GGA-PBEsol run on Zr6NbN7 (No. 148) finished: formation energy = -1.83 eV per atom
r²SCAN run on TlCu4TeSe2 (No. 123) finished: formation energy = -0.22 eV per atom
GGA-PBEsol run on Ca5Tm10H4O10F16 (No. 164) finished: formation energy = -3.52 eV per atom
r²SCAN run on ZnBe15O16 (R3m) finished: formation energy = -2.85 eV per atom
r²SCAN run on CaGe2 (P-3m1) finished: formation energy = -0.54 eV per atom
HSE run on Mn3TaO8 (No. 12) finished: formation energy = -2.03 eV per atom
HSE06+D3 run on Na2MgSi (No. 129) finished: formation energy = -0.10 eV per atom
r²SCAN run on Hf2GeSiTe2 (Pccm) finished: formation energy = -0.77 eV per atom
r²SCAN run on ScMg3B8 (No. 191) finished: formation energy = -0.38 eV per atom
r²SCAN run on CuInS2 (No. 156) finished: formation energy = -0.55 eV per atom; vs expt.: CuInS2 (I-42d): formation enthalpy = -221.7 kJ/mol
r²SCAN run on Ca2Ru2O7 (No. 46) finished: formation energy = -1.98 eV per atom
r²SCAN run on LaCuTe2 (I-42d) finished: formation energy = -1.01 eV per atom